r2SCAN meta-GGA gives Pb<sub>7</sub>Cu<sub>8</sub>Ho<sub>8</sub>Sr (Fmm2) a cell volume per atom of 22.6 Å^3/atom.

DD-r²SCANH predicts that diaspore (AlO<sub>2</sub>H) (Pnma) has a difference between the lowest direct and fundamental band gaps (E<sub>dir</sub> − E<sub>g</sub>) in DD-r2SCANH of 0.00 eV.

r2SCAN meta-GGA gives ordered TaW<sub>2.5</sub>Mo<sub>2.5</sub> (C2/m) a cell volume per atom of 16.1 Å^3/atom.

r2SCAN meta-GGA gives a (100)-oriented surface of In<sub>2</sub>Sr<sub>6</sub>N (Fm-3m) a specific surface energy of 0.51 J/m^2.

r2SCAN meta-GGA gives a neutral vacant calcium site in Sn<sub>2</sub>Rh<sub>2</sub>Ca (P4/nmm) a M<sub>tot</sub>(with vacancy) − M<sub>tot</sub>(pristine) of 0.00 Bohr magnetons.

r2SCAN meta-GGA gives NbZrY<sub>5</sub>O<sub>12</sub> (P1) a dominant facet family's share of the equilibrium crystal shape (ECS) area of 31 % and a flatness of the equilibrium crystal shape of 1.1.

the study of doping limits (r²SCAN+rVV10, against HSE06's band edges) gives GeSeS (P2<sub>1</sub>/c) a p-type doping limit relative to the valence band maximum of 0.02 eV, an n-type Fermi-level pinning position below the conduction band edge of -0.03 eV and a lower of the n-type and p-type doping limits of -0.03 eV.

r2SCAN meta-GGA predicts that Hf4ZnN2 (P63/mmc) has a magnetization M of 0.00 Bohr magnetons per atom.

HSE06 hybrid DFT gives stillwellite-type LaGeBO<sub>5</sub> (P3<sub>1</sub>) a cell volume per atom of 12.2 Å^3/atom. Experimentally, it has a volume of 12.23 Å³/atom (diffraction).

r2SCAN meta-GGA predicts that FeCdO<sub>3</sub> (Pnma) has a calculated density of 6.88 g cm⁻³, an energy relative to competing phases of 16 meV atom⁻¹, a cohesive energy per atom of 4.20 eV per atom and a Fermi-level density of states of 0.08 per eV per atom.

r²SCAN with independent particles and HSE06's gap, at 589 nm predicts that TiSn2O6 (P42/mnm) (gap: HSE06, wavelength: 589, thickness: 500) has a real part of the refractive index at 589 nm (provided the direct gap exceeds the photon energy) of 2.13 and a birefringence Δn at 589 nm for a photon energy below the direct gap of 0.123.

r2SCAN meta-GGA gives a (210)-oriented surface of orthorhombic ZnGeN<sub>2</sub> (Pna2<sub>1</sub>) a specific surface energy of 1.93 J/m^2.